{"formula": "LiNbO3-type magnesium metagermanate", "xc": "HSE", "net magnetization [μB/atom]": 0.00}
{"formula": "Ag6Cd3Sb4Se9S3", "sg": "R3", "xc": "Boltzmann equation in r2SCAN", "Wigner coherence term as a fraction of the total lattice thermal conductivity at 300 K (r2SCAN, Boltzmann transport) [%]": 40.64, "anisotropy factor κ_lat(max)/κ_lat(min) at T = 300 K from the BTE with the r2SCAN meta-GGA": 1.01, "lattice thermal conductivity along the least conductive direction at 300 K (BTE, r2SCAN) [W m⁻¹ K⁻¹]": 0.36, "⟨Γ/ω⟩ (phonon BTE, r2SCAN, 300 K) [%]": 7.36, "average lattice thermal conductivity at 300 K (r2SCAN) [W m⁻¹ K⁻¹]": 0.37}
{"formula": "Hg5S4O14", "sg": "C2", "xc": "HSE", "calculated Eg [eV]": 2.46}
{"formula": "Si3Se5S", "sg": "P4_2/m", "xc": "r²SCAN", "calculated direct gap Eg^dir [eV]": 3.00}
{"formula": "lanthanum gallium garnet", "sg": "Ia-3d", "xc": "r²SCAN", "K0 [GPa]": 161}
{"formula": "RbCuMg3Te4 (rubidium copper magnesium telluride)", "sg": "Pm", "xc": "HSEsol", "formation enthalpy [eV atom⁻¹]": -0.90}
{"formula": "Cs2BiVO6", "sg": "Pnma", "case": "temperature: 900, bands: hse06, carriers: electrons, doping: 19", "xc": "AMSET without the carriers' screening of phonons (r2SCAN's bands fitted to HSE06's, with spin-orbit coupling)", "AMSET thermopower at n = 10¹⁹ cm⁻³ and T = 900 K [μV/K]": -516, "peak n-type thermoelectric power factor S²σ at 900 K from AMSET [μW/(cm K²)]": 1.8, "peak n-type thermoelectric power factor S²σ at 900 K along the most favorable axis, from AMSET [μW/(cm K²)]": 5.4, "thermoelectric power factor (PF) anisotropy ratio, best/worst axis, with electron doping optimised for the best axis (AMSET, T = 900 K)": 639.0, "peak n-type ZT at 900 K with an assumed lattice thermal conductivity": 0.15}
{"formula": "Ca4LaBiTa2O12", "sg": "R3", "xc": "HSE", "calculated Eg [eV]": 4.35}
{"formula": "pyrochlore scandium disilicate", "sg": "Fd-3m", "measured": "Sc2Si2O7 (C2/m): volume 11.47 Å³/atom (diffraction)", "xc": "r2SCAN+rVV10", "volume [Å³/atom]": 9.1}
{"formula": "PbC2N2H7I2Br", "sg": "P1", "xc": "optB86b-vdW", "net magnetization [μB/atom]": 0.00}
{"formula": "Li2In3Si2As", "sg": "Imm2", "xc": "r²SCAN", "K0 [GPa]": 54}
{"formula": "Cu2CdSiS4", "sg": "Pc", "measured": "Cu2CdSiS4 (orthorhombic, Pmn21): band gap 2.45 eV", "xc": "HSE", "calculated Eg [eV]": 2.55}
{"formula": "Ba3MgTe2S3", "sg": "P-62m", "case": "temperature: 600, bands: hse06, carriers: electrons, doping: 19", "xc": "AMSET without the carriers' screening of phonons (r2SCAN's bands fitted to HSE06's, with spin-orbit coupling)", "AMSET thermopower at n = 10¹⁹ cm⁻³ and T = 600 K [μV/K]": -430, "peak n-type thermoelectric power factor S²σ at 600 K from AMSET [μW/(cm K²)]": 28.4, "peak n-type thermoelectric power factor S²σ at 600 K along the most favorable axis, from AMSET [μW/(cm K²)]": 85.4, "thermoelectric power factor (PF) anisotropy ratio, best/worst axis, with electron doping optimised for the best axis (AMSET, T = 600 K)": 1000, "peak n-type ZT at 600 K with an assumed lattice thermal conductivity": 1.07}
{"formula": "KTa(BO3)2", "sg": "R-3", "case": "(0001) surface plane, alternative termination", "xc": "r²SCAN", "remark": "may be polar", "surface energy per unit area [J m-2]": 0.98}
{"formula": "Zn2SiS2", "sg": "Imm2", "case": "temperature: 300", "xc": "r²SCAN", "r2SCAN BTE lattice thermal conductivity along c at 300 K [W m⁻¹ K⁻¹]": 13.27}
{"formula": "Mg4Zr13O30 (magnesium zirconium oxide)", "sg": "P-1", "xc": "DD-RSH-CAM with spin-orbit coupling", "calculated Eg [eV]": 6.59}
{"formula": "RaSc2O4", "sg": "Pnma", "xc": "r²SCAN", "K0 [GPa]": 138}
{"formula": "GdLuO3 (gadolinium lutetium oxide)", "sg": "Pba2", "xc": "r²SCAN", "MFP below which phonons contribute 50% of κ_lat at 300 K (r²SCAN, BTE) [nm]": 145.1, "relative weight of four-phonon processes in the scattering of heat-conducting phonons at 300 K (r2SCAN Boltzmann transport) [%]": 2.3}
{"formula": "molybdenum trioxide", "sg": "R3c", "case": "carriers: holes", "xc": "a thermal average over PBEsol's bands (fitted to HSE06's, with spin-orbit coupling)", "m*h,cond (HSE06 bands) [mₑ]": 3.709}
{"formula": "BeGaNS", "sg": "R3m", "xc": "HSE", "minimum direct CB1–CB2 splitting near the CBM (HSE06, up to 5 eV) [eV]": 1.29}
{"formula": "LiY2S3 (lithium yttrium sulfide)", "sg": "C2/m", "xc": "r²SCAN", "volume [Å³/atom]": 20.5}
{"formula": "Sc2Ga2Hf5O16 (scandium gallium hafnium oxide)", "sg": "C2/m", "xc": "r2SCAN0", "volume [Å³/atom]": 12.5}
{"formula": "Nb3C2N", "sg": "P-3m1", "case": "(01-11) surface plane", "xc": "r²SCAN", "surface energy per unit area [J m-2]": 1.76}
{"formula": "CdZn(CN2)2", "sg": "P-4m2", "xc": "HSE", "calculated direct gap Eg^dir [eV]": 3.63}